Computed values

When the (100) facet of ordered Sn0.5Ge0.5O2 (space group P-42_1m, tetragonal) (film 4.6 angstroms in thickness) is calculated with RPBE, the ionization potential is 8.27 eV.
We ran DFT-PBEsol on the (11-20) facet of delafossite AgGaO2 (space group R-3m, rhombohedral) (film 4.5 angstroms in thickness) and found that its ionization potential is 5.34 eV.
When a (10-10) slab of KSnAs (~7 Å thick, outermost As replaced by Sb) is calculated with PBE0@PBE, the ionization potential is 3.95 eV.
We ran DFT (r2SCAN) on the (001) facet of CsI3 (space group Pnma, orthorhombic) (film 15.7 angstroms in thickness) and found that its ionization potential is 6.22 eV.
When a nanosheet of MoO3-II (space group P2_1/m, monoclinic) (1-layer slab) is calculated with optB88-vdW, the ionization potential is 8.53 eV. In the lab, MoO3 (Pnma) shows an ionisation energy of 9.5 eV.
We ran DFT-PBE on the (11-20) facet of PbSnSTe (space group R3m, rhombohedral) (film 6.6 angstroms in thickness) and found that its ionization potential is 4.44 eV.
When a nanosheet of MoSeS is calculated with DFT (LDA), the ionization potential is 5.81 eV.
When the (010) facet of orthorhombic CsPbBr3 (space group Pnma, orthorhombic) (film 6.8 angstroms in thickness) is calculated with DFT-PBEsol, the ionization potential is 5.87 eV. In experiments on CsPbBr3 (orthorhombic perovskite, Pnma), the ionisation energy is 6.53 eV (film, UPS with fitted band onset).
When the (101) facet of Bi2O2Te (space group I4/mmm, tetragonal) (film 11.4 angstroms in thickness) is calculated with DFT-PBEsol, the ionization potential is 3.99 eV.
We ran HSE06@PBE on a nanosheet of InTe (space group R3m, rhombohedral) (1-layer slab) and found that its ionization potential is 5.80 eV.
We ran DFT-PBEsol on the (010) surface of AlNbO4 (space group Pbcn) (16.9 Å film) and found that its ionization potential is 6.83 eV.
When the (10-10) surface of wurtzite CdS (space group P63mc) (14.3 Å film) is calculated with HSE06@PBE, the ionization potential is 6.57 eV. Experimentally, CdS (P63mc) has an ionisation energy of 7.26 eV (photoemission).
When the (11-20) surface of Ga2NP (space group P3m1) (3.5 Å film) is calculated with DFT-PBEsol, the ionization potential is 5.50 eV.
When the (010) facet of ordered Sc0.75Al0.25N (space group C2/m, monoclinic) (film 4.6 angstroms in thickness) is calculated with r²SCAN+D3(BJ), the ionization potential is 3.64 eV.
When the (11-20) facet of CuPt-ordered Ga0.5Al0.5As (space group R3m, rhombohedral) (film 4.0 angstroms in thickness) is calculated with DFT (LDA), the ionization potential is 5.54 eV.
We ran PBE+D3 on a (11-20) slab of GaP (~8 Å thick, outermost P replaced by N) and found that its ionization potential is 5.15 eV.
When a nanosheet of Bi2Te2Se (biaxial strain ε_∥ = -1%) is calculated with hybrid DFT (HSE06), the ionization potential is 5.72 eV.
When the (11-20) surface of NaSnN (space group P63mc) (5.0 Å film) is calculated with DFT (LDA), the ionization potential is 3.88 eV.
We ran optB88-vdW on the (11-20) facet of BaHfN2 (space group R3m, rhombohedral) (film 7.3 angstroms in thickness) and found that its ionization potential is 2.47 eV.
When the (11-20) facet of InAl2N3 (space group P3m1, trigonal) (film 8.1 angstroms in thickness) is calculated with DFT-PBE, the ionization potential is 5.14 eV.
We ran DFT-PBE on a neutral tellurium vacancy in a sheet of MoSTe (+1% in-plane biaxial strain, 36-atom supercell) (remark: doubtful) and found that its ionization potential is 4.40 eV.
When a sheet of Pd2TeSe3 (space group P21) (1 layer) is calculated with HSEsol (remark: doubtful), the ionization potential is 5.88 eV.
We ran PBE+D3(BJ) on a nanosheet of ZrSn3S8 (space group P2/m, monoclinic) (1-layer slab) and found that its ionization potential is 6.59 eV.
When the (010) surface of MgZn3O4 (space group Amm2) (11.9 Å film) is calculated with PBE+D3(BJ), the ionization potential is 5.90 eV.